Simulation summary

Crystal; Space group; System; measured; Theory; Remark; Result
tetragonal In2La4O; I4/mmm; -; -; PBEsol; -; "D(E) averaged from about 0.2 eV below to about 0.2 eV above EF 0.871 states/eV per atom; arithmetic mean of the Voigt and Reuss shear moduli 17.60 GPa; E_Hill 47.85 GPa; C11 108.9 GPa; C12 38.45 GPa; C13 40.67 GPa"
orthorhombic C2N2S2Se; Pnma; +2.4% (001) biaxial strain; -; HSE06+D3(BJ); -; calculated energy gap 3.22 eV
trigonal Ga2In4P5As; P3m1; -; -; PBEsol0; -; calculated min. direct gap 1.526 eV
monoclinic Pd4TiHf2P4; Pm; -; -; PET-OMAD-S (machine-learned potential); -; ΔHf -0.98 eV per atom
trigonal SnTi2Se6; P-31m; -; -; rev-vdW-DF2; -; volume per atom 23.2 Å³/atom
monoclinic ordered MnSi0.5Ge0.5; P21; -; -; PET-OMat-S (machine-learned potential); -; "arithmetic mean of the Voigt and Reuss shear moduli 96.20 GPa; E_Hill 223.2 GPa; ν (Hill average) 0.160; vL (polycrystal) 5.845 km/s; speed of sound (shear waves, polycrystal) 3.718 km/s; elastic Debye temperature θD 523.5 K"
tetragonal In2Sc6BN; P4/mmm; -; -; SevenNet-0 (machine-learned potential); -; incompressibility 82 GPa
trigonal MoWVSe6; P3m1; lattice parameters set to NbWMoSe6 values; -; r2SCAN+rVV10; -; "D(E) averaged from about 0.2 eV below to about 0.2 eV above EF 0.098 states/eV per atom; degree of spin polarisation around EF 0.91 %; arithmetic mean of the Voigt and Reuss shear moduli 30.06 GPa; E_Hill 73.16 GPa; C11 159.4 GPa; C12 38.86 GPa"
tetragonal PbFe3; P4mm; -; -; MACE-MPA-0 (machine-learned potential); "not the ground state; doubtful"; "arithmetic mean of the Voigt and Reuss shear moduli 51.14 GPa; E_Hill 136.5 GPa; frequency of the highest optical mode at Γ in the computed cell 177.5 cm-1; ν (Hill average) 0.335; vL (polycrystal) 4.421 km/s; speed of sound (shear waves, polycrystal) 2.205 km/s"
monoclinic C4H3BrN2; P21/c; at 2 gigapascals; -; HSE06+D3(BJ); -; calculated min. direct gap 4.412 eV
monoclinic In4SiO8; C2/m; at 12 gigapascals; -; WC; doubtful; hole effective mass mh* harmonically averaged over directions 4.445 m_0
B1 ScP; -; -; band gap = 1.1 eV (p to d gap); TPSS; -; calculated energy gap 0.00 eV
cubic TlCu7; Fm-3m; -; -; HSE06; -; ΔHf 0.11 eV per atom
orthorhombic ordered SnS0.2Te0.8; Imm2; +1.5% (100) biaxial strain; -; HSE06; -; calculated energy gap 0.32 eV
orthorhombic BiCu2LaO2S2; Cmm2; -; -; PBEsol; -; ΔHf -1.43 eV per atom
monoclinic Zn2Cd4S3Te3; Cm; -0.5% (001) biaxial strain; -; PET-OMat-S (machine-learned potential); -; volume per atom 28.5 Å³/atom
tetragonal NbHfPbBaO6; P4/nmm; -; -; vdW-DF-cx; doubtful: it includes the strain energy of another functional's geometry; ΔHf -2.91 eV per atom
trigonal MoTa3N2; P3m1; -; -; PET-MAD-S 1.6 (machine-learned potential); -; ΔHf -0.74 eV per atom
tetragonal Cu2NiPd9; P4/mmm; -; -; PET-OMat-S (machine-learned potential); -; "arithmetic mean of the Voigt and Reuss shear moduli 48.27 GPa; E_Hill 131.8 GPa; C11 194.8 GPa; C12 149.3 GPa; C13 146.6 GPa; C33 196.5 GPa"
orthorhombic C14H8ClNO2; P212121; at 1.5 gigapascals; C14H8ClNO2 (P212121) at ambient pressure: volume = 10.99 Å³/atom (294 K, diffraction); rVV10; -; volume per atom 9.5 Å³/atom
trigonal Pt2SrO6; P-31m; -; -; PBEsol; -; "D(E) averaged from about 0.2 eV below to about 0.2 eV above EF 1.102 states/eV per atom; arithmetic mean of the Voigt and Reuss shear moduli 35.83 GPa; E_Hill 95.82 GPa; C11 197.7 GPa; C12 121.1 GPa; C13 64.18 GPa"
SiH4; I-43m; -; -; r2SCAN+D3(BJ); doubtful: two programs disagree under rVV10; volume per atom 13.2 Å³/atom
rhombohedral Ge5Te6; R-3m; -; -; rev-vdW-DF2; -; calculated energy gap 0.00 eV
tetragonal V2Ba3O7; I4/mmm; spin-restricted; -; LDA; -; D(E) averaged from about 0.4 eV below to about 0.4 eV above EF 0.347 states/eV per atom